Q: What does MACE-MPA-0 (machine-learned potential) give for AlTi3C2 (space group No. 194)?
A: The bulk modulus B is 141 GPa.
Experiment gives it a bulk modulus of 165 GPa (295 K).

Task: estimate the MS2 result for Nb (space group Im-3m).
Answer: bulk modulus B 183 GPa
Experimentally, it has a bulk modulus of 170.2 GPa (bcc).

Task: estimate the PET-OMat-S (machine-learned potential) result for AlAg6Co5 (space group No. 156).
Answer: bulk modulus B 115 GPa

Task: estimate the PBEsol result for CaCdO2 (space group No. 115).
Answer: bulk modulus B 77 GPa

Q: What does MACE-MPA-0 (machine-learned potential) give for Al6La (space group No. 125)?
A: The bulk modulus B is 76 GPa.

Task: estimate the PET-MAD-S 1.6 (machine-learned potential) result for Ga7P6As (space group No. 8).
Answer: bulk modulus B 76 GPa

Task: estimate the PBE result for cubic InN.
Answer: bulk modulus B 121 GPa
Experimentally, InN (wurtzite, P63mc) has a bulk modulus of 144 GPa (X-ray diffraction).

Task: estimate the EAM (force field) result for Cu7Ni (space group No. 65).
Answer: bulk modulus B 136 GPa

Task: estimate the SevenNet-l3i5 (machine-learned potential) result for CrHfN2 (space group No. 174).
Answer: bulk modulus B 207 GPa

Q: What does PBE+D4 give for GaP (space group No. 186) (using the InP cell parameters)?
A: The bulk modulus B is 16 GPa.
When unstrained GaP (F-43m) is measured, the bulk modulus is 88.7 GPa.

Q: What does SevenNet-0 (machine-learned potential) give for Fe2Co3Pt7Cu2 (space group P4mm)?
A: The bulk modulus B is 191 GPa.

Q: What does SevenNet-0 (machine-learned potential) give for MgCdAl4O8 (space group F-43m)?
A: The bulk modulus B is 176 GPa.

Q: What does r2SCAN+rVV10 give for trigonal Se (space group P3221)?
A: The bulk modulus B is 21 GPa.
Experiment gives it a bulk modulus of 9.1 GPa (hexagonal, 298 K).

Q: What does LDA give for HgSe2 (space group No. 205)?
A: The bulk modulus B is 60 GPa.

Q: What does PBEsol give for B1 PbSe?
A: The bulk modulus B is 52 GPa.
When it is measured, the bulk modulus is 50 GPa.

Task: estimate the MACE-MPA-0 (machine-learned potential) result for ordered W0.125Mo0.875N (space group No. 187).
Answer: bulk modulus B 422 GPa

Task: estimate the MACE-MPA-0 (machine-learned potential) result for GaB2N2P (space group No. 156) (using the AlB2N2P cell parameters).
Answer: bulk modulus B 221 GPa

Task: estimate the PBEsol result for Sn (space group No. 139).
Answer: bulk modulus B 38 GPa
In experiments on Sn (I41/amd), the bulk modulus is 58.2 GPa (cast).

Q: What does MACE-MPA-0 (machine-learned potential) give for Pb3C2Ge (space group No. 44)?
A: The bulk modulus B is 60 GPa.

Q: What does SevenNet-0 (machine-learned potential) give for Ni3IrFe2B6 (space group No. 38) (remark: doubtful: it relaxed to a cell whose proportions differ from the given one's by over 8%)?
A: The bulk modulus B is 249 GPa.

Q: What does rigid-ion Morse (force field) give for SrNiSi2O6 (space group C2/c)?
A: The bulk modulus B is 112 GPa.

Q: What does r2SCAN give for Al3Cu (space group No. 12)?
A: The bulk modulus B is 105 GPa.

Task: estimate the PBE+D3(BJ) result for PF5 (space group No. 87).
Answer: bulk modulus B 16 GPa

Q: What does SevenNet-l3i5 (machine-learned potential) give for HfSiC2 (space group R3m) (remark: doubtful: the cell is unstable against strain in DFT)?
A: The bulk modulus B is 166 GPa.